| Crystal | Symmetry | Case | Theory | Remark | Result | experiment |
|---|---|---|---|---|---|---|
| hexagonal K₃Sb | - | - | optB88-vdW | - | V/N 42.3 Å^3/atom | volume 42.02 Å³/atom (diffraction) |
| CePbAl₂O₆ | R32 | - | HSE06 | - | computed electronic band gap 1.25 eV | - |
| GaAl₂N₃ | P3m1 | - | GLLB-SC | - | electron effective mass 0.30 mₑ | - |
| NiBr₂ | - | nanosheet, -2% in-plane uniaxial strain perpendicular to the shortest lattice vector | PBEsol | - | electron affinity χ 5.14 eV | - |
| Co₂PtNiGe₈ | C2/m | - | PET-OMat-S (machine-learned potential) | - | heat of formation -0.19 eV/atom | - |
| Al₃PAs₂ | Imm2 | 6 GPa | GFN1-xTB (tight binding) | - | softest optical mode frequency at q = 0 (negative if unstable) 50.75 1/cm | - |
| CdCoO₂ | P4̄m2 | - | PBEsol | not the ground state | calculated density 6.287 g/cm³; average nearest-neighbour interatomic distance 2.001 Å; cell parameter a 3.408 Å; cell parameter along the c axis 4.625 Å; mean bond length between the Co site and its 4 nearest neighbours 1.934 Å | - |
| CaMgAsI | Pmm2 | (001) plane strained biaxially by +1.5% | MACE-MPA-0 (machine-learned potential) | - | V/N 36.9 Å^3/atom | - |
| orthorhombic PdSi | - | (010) plane strained biaxially by +2.4% | PBEsol | - | distance from Pd to its farthest first-shell neighbor 2.935 Å; ε_zz (z normal to the (010) plane) -3.924 % | - |
| CuInF₄ | R3̄m | - | LDA | - | magnetization M 0.02 μB per atom | - |
| La2PbSnO6 | R-3 | - | PBE | - | heat of formation -2.39 eV/atom | - |
| Rb₂CoAs₂O₇ | P4̄2₁m | - | r2SCAN | - | magnetization M 0.00 μB per atom | - |